Calculated properties

Compound & Space group & System & Method & Remark & Result & expt. \\
\hline
S4 V1 W1 & Cmm2, #35 & - & rev-vdW-DF2 & - & density of states within about 0.2 eV of the Fermi level 0.503 states/eV per atom & - \\
Ta4TiNbFe2 & P4/mmm & - & r2SCAN+SOC & - & net magnetic moment 0.13 μB/atom & - \\
Ga2 Se1 Te1 & P-6m2, #187 & - & r2SCAN+D3(BJ) & - & volume 27.3 Å³/atom & - \\
Ga4 Hf1 Lu1 Ni2 & Amm2, #38 & - & HSE06 & - & density of states within about 0.2 eV of the Fermi level 0.165 states/eV per atom & - \\
La2Al4Si4ON & P4/mmm & on the lattice of La2Rh4Si4ON & r²SCAN & - & density of states within about 0.4 eV of the Fermi level 0.507 states/eV per atom & - \\
Ag6 As1 Bi1 O8 & R3, #146 & - & TM & - & volume 13.9 Å³/atom & - \\
Hg2Zn3S5 & R3m & - & mBEEF & doubtful: it includes the strain energy of another functional's geometry & formation energy -0.56 eV/atom & - \\
Mo3 Ti4 & Cm, #8 & +2% biaxial strain in the (010) plane & PBEsol & - & volume 16.1 Å³/atom & - \\
S6 Se2 Sn3 Ti1 & C2, #5 & +0.8% biaxial strain in the (100) plane & rev-vdW-DF2 & - & calculated smallest direct gap 0.200 eV & - \\
As4 Ba3 Bi2 & C2/c, #15 & on the lattice of Ba3Bi2P4 & LC-ωPBE & doubtful: the k-points may have missed a band edge, or a crossing of bands & calculated band gap 4.58 eV & - \\
L12 Ni3Fe & Pm-3m & +3% biaxial strain in the (111) plane & rMS-RPBEl & - & volume 11.3 Å³/atom & unstrained Ni3Fe (Pm-3m): volume 11.14 Å³/atom (diffraction) \\
S3 Sc4 & Cmmm, #65 & +1.12% shear strain between [010] and [100] & r²SCAN & - & mean distance to the nearest neighbour 2.552 Å; shortest distance from Sc to its first shell of neighbours 2.551 Å; longest distance from Sc to its first shell of neighbours 2.575 Å & - \\
As1 P1 Sb2 Ti4 & P2/m, #10 & - & PBEsol & - & density of states within about 0.2 eV of the Fermi level 0.627 states/eV per atom & - \\
Hg4 Pb1 S5 & I4/mmm, #139 & at 2 GPa & r²SCAN & - & change in volume -2.730 % & - \\
Hf2 In1 N1 & R3m, #160 & - & vdW-DF2 & - & density of states within about 0.2 eV of the Fermi level 0.418 states/eV per atom; mean Fermi velocity 4.282 10⁵ m/s & - \\
Ti2Pt2InSb & I-42d & +1.2% biaxial strain in the (001) plane & PBEsol & - & calculated smallest direct gap 0.710 eV & - \\
In1 Sb1 Se1 Te2 & C2, #5 & - & SevenNet-l3i5 (machine-learned potential) & - & formation energy -0.19 eV/atom & - \\
C9H5N & P-1 & at 1 GPa & rVV10 & - & hole mass (harmonic mean over directions) 2.564 m_e & - \\
Mo2As3 & C2/m & -1% uniaxial strain along [001] & r²SCAN & - & longest distance from As to its first shell of neighbours 2.600 Å; mean transverse strain 0.248 % & - \\
SbF3 & Fm-3m & - & PBEsol & - & volume 11.0 Å³/atom & SbF3 (Ama2): volume 16.76 Å³/atom (diffraction) \\
Ti4CoAl3 & Cm & -0.5% biaxial strain in the (001) plane & PET-OMat-S (machine-learned potential) & - & energy relative to the unstrained cell 0.367 meV/atom; mean in-plane stress, positive in tension -0.733 GPa & - \\
Cd2 S3 Zn1 & P3m1, #156 & - & r²SCAN & - & volume 23.3 Å³/atom & - \\
C$_{12}$H$_{12}$O$_{4}$ & C2/m, #12 & at 3 GPa & PET-OMat-S+D3(BJ) (machine-learned potential) & without LO-TO splitting & highest zone-center phonon frequency 3164 cm-1 & - \\
Cs2 Si1 Zn1 & Cmcm, #63 & - & LDA & doubtful: it includes the strain energy of another functional's geometry & formation energy -0.06 eV/atom & - \\